DFT results

Compound & System & Functional & Lattice constant a [Å] & Lattice constant b [Å] & Lattice constant c [Å] & lab value \\
\hline
C54-TiSi$_{2}$ & with -3% equibiaxial strain applied parallel to (010) & DFT (PBE) & 4.663 & 8.302 & 8.312 & TiSi2 (Fddd): a = 4.8, b = 8.268, c = 8.552 Å (diffraction, on the paper's own axes) \\